{"formula": "Ca₃AlN₃", "sg": "No. 176", "xc": "r2SCAN meta-GGA", "volume [Å³/atom]": 16.0}
{"formula": "CdSbCl", "sg": "No. 46", "xc": "r2SCAN+rVV10", "energy above hull [meV/atom]": 74, "cohesive energy [eV/atom]": 2.48, "density [g/cm³]": 5.24, "formation energy with spin-orbit coupling [eV/atom]": -0.665}
{"formula": "FePd₈Au₂", "sg": "No. 12", "xc": "r2SCAN meta-GGA", "bulk modulus [GPa]": 178}
{"formula": "Td-molybdenum ditelluride", "xc": "r2SCAN+rVV10", "shear modulus [GPa]": 15.3, "Young's modulus [GPa]": 40.7, "Poisson ratio": 0.33, "density [g/cm³]": 7.46, "hydrostatic bulk modulus [GPa]": 27.8, "universal anisotropy index": 39, "expt.": "MoTe2 (P63/mmc): density 7.7 g/cm³, bulk modulus 39.4 GPa (by x-ray diffraction under pressure, on a powder)"}
{"formula": "Pt₆Cu₂Al", "sg": "No. 136", "xc": "r2SCAN meta-GGA", "energy of formation [eV/atom]": -0.42}
{"formula": "Cd₂FePuO₆", "sg": "No. 148", "xc": "r2SCAN+U", "mean Bader charge (Cd) [e]": 1.30, "mean Bader charge (Fe) [e]": 1.98, "mean Bader charge (Pu) [e]": 2.59, "mean Bader charge (O) [e]": -1.20}
{"formula": "RbLuCdSe3", "sg": "Cmcm", "xc": "r2SCAN+rVV10 shifted to the HSE06 gap", "onset of direct absorption at 1 per μm [eV]": 3.13, "calculated onset above band gap [eV]": 0.12, "onset of direct absorption at 10 per μm [eV]": 3.61, "direct absorption at 589 nm [per μm]": 0.00, "efficiency of an ideal solar cell 0.5 μm thick by direct absorption [%]": 3.5}
{"formula": "NdNi₂B₂C", "sg": "No. 139", "xc": "r2SCAN meta-GGA", "plasma frequency [eV]": 4.58, "rms Fermi velocity [×10⁵ m/s]": 5.06, "resistivity times mean free path [×10⁻¹⁶ Ω m²]": 12.3, "lowest plasma frequency [eV]": 3.71, "highest plasma frequency [eV]": 4.96, "resistivity times mean free path along best axis [×10⁻¹⁶ Ω m²]": 10.3}
{"formula": "LaScSn", "sg": "No. 129", "xc": "r2SCAN meta-GGA", "volume [Å³/atom]": 29.7}
{"formula": "CeYPt₂", "sg": "No. 38", "xc": "r2SCAN meta-GGA", "states at Fermi level with spin-orbit coupling [per eV per atom]": 1.03}
{"formula": "Lu3Ir2Ge3", "sg": "Cmcm", "xc": "r2SCAN meta-GGA", "states at the Fermi level per eV per atom of its element (Lu 5d)": 0.34, "states at the Fermi level per eV per atom of its element (Lu 4f)": 0.003, "states at the Fermi level per eV per atom of its element (Ir 5d)": 0.37, "states at the Fermi level per eV per atom of its element (Ge 4s)": 0.014, "states at the Fermi level per eV per atom of its element (Ge 4p)": 0.24}
{"formula": "Sr₂ZrIrO₆", "sg": "No. 225", "xc": "r2SCAN meta-GGA", "energy of formation [eV/atom]": -2.71}